Formula; Space group; Case; lab value; Functional; Remark; Result
TiTa₄NbC₆; #156; -; -; r²SCAN; -; cell volume per atom 11.0 Å3/atom
PbGe₅Si₂; #25; -; -; PET-OMat-S (machine-learned potential); without LO-TO splitting; highest optical phonon frequency at Γ 370 cm⁻¹
MgAs₂O₆; #162; -; -; HSE06; -; theoretical band gap E_g 5.22 eV
Y₃InN; #221; -; -; LDA; -; density of electronic states g(E) within roughly 0.2 eV on either side of the Fermi level 0.362 states/eV per atom
Mg2B; R-3m; -; -; r2SCAN+D3(BJ); -; ρλ product along [001] 16.19 10⁻¹⁶ Ω m²
ScAuSe₂; #164; -; -; MACE-MPA-0+D3(BJ) (machine-learned potential); -; formation energy -0.93 eV/atom
half-Heusler NbIrSn; -; +1.6% equibiaxial strain in (001); -; DD-r2SCANH; -; theoretical lowest direct bandgap 1.433 eV
MgSc₂SnO₆; #146; -; -; r²SCAN; without LO-TO splitting; highest optical phonon frequency at Γ 650 cm⁻¹
Re₄S₄Te₃Se; #160; -; -; HISS; -; excess enthalpy over a mechanical mixture of F4̄3m ReSTe and F4̄3m ReSSe 11.58 meV per atom
SnNiSb; F-43m; -; -; MACE-MPA-0 (machine-learned potential); -; lowest q = 0 optical phonon frequency ν_opt (minus sign if imaginary) 118.5 cm⁻¹
Si5C4Ge; I-4; -; -; r2SCANh; -; theoretical band gap E_g 1.68 eV
Cu₂In; #63; at 2 gigapascals; -; HISS; -; theoretical band gap E_g 0.00 eV
ordered Ge₀.₅Si₂.₅N₄; #216; at 6 gigapascals; -; PBEsol; -; theoretical band gap E_g 3.49 eV
TiAgCu; #107; lattice parameters set to ZrAgCu values; -; SevenNet-l3i5 (machine-learned potential); -; lowest q = 0 optical phonon frequency ν_opt (minus sign if imaginary) 114.7 cm⁻¹
LaGa6Zn; P4/mmm; -; -; WC; -; formation energy -0.34 eV/atom
NbPd2P2; P-3m1; -; -; PET-OMat-S (machine-learned potential); without LO-TO splitting; highest optical phonon frequency at Γ 324 cm⁻¹
chalcopyrite CuAlS2; I-42d; -; band gap = 3.5 eV (optical absorption and thermoreflectance); r2SCAN+D3(BJ); -; theoretical band gap E_g 2.30 eV
GaAlNAs; #160; -; -; PBEsol; -; "lattice parameter a 3.540 Å; lattice parameter c 35.96 Å; theoretical density 4.740 g/cc; average nearest-neighbor distance 2.072 Å"
Zn2SnPbSb4; I-4; at 6 GPa; -; PBEsol; without LO-TO splitting; highest optical phonon frequency at Γ 244 cm⁻¹
LiSc₂BiO₆; #146; -; -; BEEF-vdW; -; "c44 51.34 GPa; Poisson's ratio (Hill) 0.280; longitudinal sound velocity v_l (polycrystalline) 5.821 km s⁻¹; polycrystalline transverse sound velocity 3.218 km s⁻¹; Debye temperature derived from elastic moduli 458.8 K"
zinc-blende GaAs; #216; -; cohesive energy = 3.17 eV per atom (enthalpy of atomisation); AFQMC; -; atomization energy per atom 3.392 eV/atom
LiZrSe₂; #164; -; -; HISS; -; cell volume per atom 19.9 Å3/atom
In2Ge2O7; Fd-3m; -; -; LAK; doubtful: it includes the strain energy of another functional's geometry; formation energy -1.95 eV/atom
HSbS₂; #12; -; -; LDA; doubtful; hole conductivity effective mass (directional harmonic mean) 0.840 m0
BaScIn2; P4/mmm; -; -; HSE06; -; cell volume per atom 29.3 Å3/atom
SrLa₂InN; #123; -; -; PBEsol; -; "c33 104.4 GPa; c44 37.28 GPa; free-carrier plasma energy averaged over all directions 2.502 eV; c-axis Drude plasma frequency 2.533 eV; orientation-averaged ρλ product 26.53 10⁻¹⁶ Ω m²; in-plane ρλ product 27.32 10⁻¹⁶ Ω m²"
RuRh₂In; #225; -; -; LDA; -; total magnetic moment per atom 0.56 μB per atom
Ni5GeSi; P4/mmm; -; -; HSE06; -; theoretical band gap E_g 0.00 eV
AlTe; #194; -; -; PBEsol+D3(BJ); -; "density of electronic states g(E) within roughly 0.2 eV on either side of the Fermi level 0.277 states/eV per atom; avg. Fermi velocity v_F 5.496 10⁵ m/s"
Mg₄Pt₃AuGa₂; #5; -; -; HSE06; -; cell volume per atom 17.8 Å3/atom
BaZnCd₃; #107; lattice parameters set to BaZnIn₃ values; -; PBEsol; -; theoretical band gap E_g 0.00 eV
AgBiOSe; #129; -1.5% equibiaxial strain in (110); -; LDA; -; lowest q = 0 optical phonon frequency ν_opt (minus sign if imaginary) 41.82 cm⁻¹